DFT results

- Zn<sub>3</sub>SSe<sub>2</sub> (space group I-4m2, No. 119), -3% uniaxial strain along [001], other dimensions held: PBE0@PBE calculated band gap 3.4 eV
- ordered Ga<sub>0.25</sub>Al<sub>0.75</sub>N (space group P3m1, No. 156), +3% biaxial strain in the (0001) plane, other dimensions held: revPBE+D3(BJ) calculated band gap 3.0 eV; vs experiment: Ga0.25Al0.75N (alloy, wurtzite, P63mc): band gap 5.25 eV (film, 300 K, deep-UV photoluminescence)
- TiSi<sub>2</sub>O<sub>6</sub> (space group C2, No. 5): HSE06 calculated band gap 6.0 eV
- indium(III) telluride (In<sub>2</sub>Te<sub>3</sub>) (space group Imm2, No. 44): LAK calculated band gap 0.6 eV; vs experiment: In2Te3 (sphalerite, F-43m): band gap 1.04 eV
- GaAl<sub>2</sub> (space group P-3m1, No. 164), +2.4% biaxial strain in the (0001) plane: r2SCAN calculated band gap 0.0 eV
- ordered In<sub>0.25</sub>Al<sub>0.75</sub>As<sub>0.25</sub>P<sub>0.75</sub> (space group Cm, No. 8): HSE06@PBE calculated band gap 2.2 eV
- ordered NiAs<sub>0.5</sub>Sb<sub>0.5</sub> (space group P-6m2, No. 187), at 2 GPa: PBE+D2 calculated band gap 0.0 eV
- SnTeO4 (space group Cmmm): rSCAN calculated band gap 0.8 eV
- PbS (space group Fm-3m), on the lattice of PbSe: B3PW91 calculated band gap 1.7 eV; vs experiment: unstrained PbS (Fm-3m): band gap 0.41 eV (powder, diffuse reflectance)
- CaOsS3 (space group I4/mcm): BLYP calculated band gap 0.0 eV
- ordered Mg<sub>0.5</sub>Zn<sub>0.5</sub>GeO<sub>2</sub> (space group Pm, No. 6), Pm order with 42% unlike pairs: LDA calculated band gap 2.4 eV
- ZrGeSi<sub>4</sub>N<sub>8</sub> (space group R3m, No. 160), +2% biaxial strain in the (11-20) plane: PBE calculated band gap 1.2 eV
- SbGaAs<sub>2</sub> (space group R3m, No. 160): PBE calculated band gap 0.0 eV
- Ti<sub>3</sub>Co<sub>3</sub>Ge<sub>2</sub>Si (space group P-6, No. 174), +2% biaxial strain in the (0001) plane: WC calculated band gap 0.0 eV
- ordered Sn<sub>0.5</sub>Si<sub>0.5</sub>O<sub>2</sub> (space group C2/m, No. 12), +2% biaxial strain in the (100) plane: HSE06@PBE calculated band gap 4.5 eV
- CoZnSe<sub>2</sub> (space group Cm, No. 8): PBEsol calculated band gap 0.0 eV